First-principles data

formula & space group & case & experiment & functional & remark & result \\
\hline
Ta$_4$N$_3$ & I4/mmm & alloy with ordered site occupancies & - & RPBE on r²SCAN geometries & - & heat of formation -0.75 eV per atom \\
Pd$_5$Al$_3$ & Pbam & - & - & r²SCAN+rVV10//rev-vdW-DF2 & counts from a falsely ferromagnetic state of an element & heat of formation -0.85 eV per atom \\
beta-dimolybdenum nitride & - & - & formation enthalpy -81.9 kJ/mol (at 298 K, by combustion calorimetry) & rev-vdW-DF2 & not checked against measurements; has imaginary modes & heat of formation -0.38 eV per atom \\
β-titanous chloride & - & - & TiCl3 (α, R-3): formation enthalpy -721.3 kJ/mol (298 K) & rev-vdW-DF2 & not checked against measurements; has imaginary modes; open d shells are described poorly without a U & heat of formation -1.80 eV per atom \\
Ta3B2 & P4/mbm & - & - & optB88-vdW//rev-vdW-DF2 & not checked against measurements & heat of formation -0.64 eV per atom \\
MoAl3 & C2/m & - & - & rev-vdW-DF2 & - & heat of formation -0.31 eV per atom \\
palladous bromide & C2/c & - & - & rev-vdW-DF2 & not checked against measurements; counts from a falsely ferromagnetic state of an element; has imaginary modes & heat of formation (from solid Pd and Br₂ gas) -0.50 eV per atom \\
MoAl4 & Cm & - & - & r²SCAN+rVV10//rev-vdW-DF2 & - & heat of formation -0.25 eV per atom \\
molybdenum dibromide & Cmce & - & - & rev-vdW-DF2 & not checked against measurements & heat of formation (from solid Mo and Br₂ gas) -0.87 eV per atom \\
hexagonal tantalum disilicide & - & - & formation enthalpy -28 kcal/mol (approximate value) & optB88-vdW//rev-vdW-DF2 & - & heat of formation -0.33 eV per atom \\
zirconium(II) bromide & R$\bar{3}$ & - & - & r²SCAN+rVV10//rev-vdW-DF2 & not checked against measurements; has imaginary modes; open d shells are described poorly without a U & heat of formation (from solid Zr and Br₂ gas) -1.66 eV per atom \\
Hf$_3$Si$_2$ & P4/mbm & - & - & r²SCAN+rVV10//rev-vdW-DF2 & - & heat of formation -0.86 eV per atom \\
trimolybdenum phosphide & I$\bar{4}$2m & - & - & optB88-vdW//rev-vdW-DF2 & not checked against measurements & heat of formation (from solid Mo and black phosphorus) -0.31 eV per atom \\
monoclinic hafnium(IV) oxide & - & - & formation enthalpy -1144.7 kJ/mol, or -3.9547 eV/atom (monoclinic, 298 K) & optB88-vdW//rev-vdW-DF2 & not checked against measurements & heat of formation -3.77 eV per atom \\
tantalum(V) chloride & C2/m & - & formation enthalpy -859 kJ/mol (monoclinic, 298 K) & optB88-vdW//rev-vdW-DF2 & not checked against measurements; has imaginary modes & heat of formation -1.60 eV per atom \\
nickel disilicide & Fm$\bar{3}$m & - & formation enthalpy -20.7 kcal/mol (CaF2 type) & r²SCAN+rVV10//rev-vdW-DF2 in VASP & - & heat of formation -0.35 eV per atom \\
Mo4O11 & P21/c & - & formation enthalpy -2834 kJ/mol (mP60, single crystal, 298.15 K, derived from peritectic phase equilibrium) & optB88-vdW//rev-vdW-DF2 & not checked against measurements; has imaginary modes & heat of formation -2.18 eV per atom \\
vanadium(III) nitride & P$\bar{6}$m2 & - & VN (face centred cubic, Fm-3m): formation enthalpy -218 kJ/mol & r²SCAN & - & heat of formation -1.34 eV per atom \\
ditantalum pentoxide & C2/m & - & Ta2O5 (phase not stated): formation enthalpy -2062 kJ/mol, or -3.0528 eV/atom & optB88-vdW//rev-vdW-DF2 & not checked against measurements; has imaginary modes & heat of formation -3.07 eV per atom \\
PtI3 & C2/c & - & - & r²SCAN+rVV10//rev-vdW-DF2 & not checked against measurements & heat of formation (from solid Pt and I₂ gas) -0.49 eV per atom \\
V$_7$Al$_{45}$ & C2/m & - & - & r²SCAN+rVV10//rev-vdW-DF2 & - & heat of formation -0.16 eV per atom \\
tantalum(IV) carbide & Fm$\bar{3}$m & - & formation enthalpy -35 kcal/mol, or -0.759 eV/atom (298 K) & r²SCAN & - & heat of formation -0.72 eV per atom \\
titanium(II) fluoride & Fm$\bar{3}$m & - & - & RPBE//rev-vdW-DF2 & not checked against measurements; open d shells are described poorly without a U & heat of formation -2.59 eV per atom \\
palladium difluoride & Pbca & - & PdF2 (phase not stated): formation enthalpy -468.6 kJ/mol (298.15 K) & RPBE//rev-vdW-DF2 & not checked against measurements; counts from a falsely ferromagnetic state of an element; open d shells are described poorly without a U & heat of formation -1.01 eV per atom \\
Nb3Si2 & P4/mbm & - & - & optB88-vdW//rev-vdW-DF2 & - & heat of formation -0.56 eV per atom \\
CsCl-type IrAl & - & - & formation enthalpy -185.5 kJ/mol (powder, direct synthesis calorimetry) & optB88-vdW//rev-vdW-DF2 in VASP & - & heat of formation -0.95 eV per atom \\
Cu$_5$Zn$_8$ & I$\bar{4}$3m & - & formation enthalpy -158 kJ/mol (298 K) & rev-vdW-DF2 & not checked against measurements & heat of formation -0.10 eV per atom \\
Ti3B4 & Immm & - & - & rev-vdW-DF2 & not checked against measurements & heat of formation -0.96 eV per atom \\
pentaniobium trisilicide & I4/mcm & - & formation enthalpy -451.9 kJ/mol (tetragonal, 298 K) & RPBE//rev-vdW-DF2 & - & heat of formation -0.68 eV per atom \\
C49 hafnium disilicide & Cmcm & - & - & rev-vdW-DF2 & - & heat of formation -0.55 eV per atom \\
Cu$_4$O$_3$ & Fddd & - & - & RPBE//rev-vdW-DF2 & not checked against measurements; open d shells are described poorly without a U & heat of formation -0.40 eV per atom \\
tantalum monoboride & Cmcm & - & - & RPBE//rev-vdW-DF2 & not checked against measurements & heat of formation -0.81 eV per atom \\